Simulation summary

monoclinic ordered Hf₀.₅Zr₀.₅O₂ (Pc), -0.5% biaxial strain parallel to (001) by HSE06@PBE => theoretical band gap 5.99 eV
HfTi3O8 (Cm), -3.6% biaxial strain in the (001) plane by PBEsol => longest distance from Ti to its first shell of neighbours 2.119 Å, strain normal to the (001) plane 3.635 %
β-FeP₄ (C2/c), -3% biaxial strain parallel to (001) by PET-OMat-S (machine-learned potential) => volume 13.8 Å³ per atom [measured: unstrained FeP4 (C2/c): volume = 14.55 Å³/atom (diffraction)]
rhombohedral Na₂HCl (R3̄m) by r2SCAN => volume 18.3 Å³ per atom
Li3Sb (Fm-3m) by PBE => density 3.369 g/cm³, mean distance to the nearest neighbour 2.837 Å, lattice constant a 6.551 Å, mean distance from the Sb site to its 8 nearest neighbours 2.837 Å [measured: density = 3.29 g/cm³ (β), a = 6.594 Å (powder X-ray diffraction)]
HfSSe, atomically thin sheet by HSE06 => theoretical band gap 1.36 eV
cubic TaCd₃ (Pm3̄m), +0.5% biaxial strain parallel to (001) by r2SCAN => theoretical band gap 0.00 eV
Sr4ZrTi3O12 (Pmmm) by PBEsol => hole mass (harmonic mean over directions) 1.262 m_e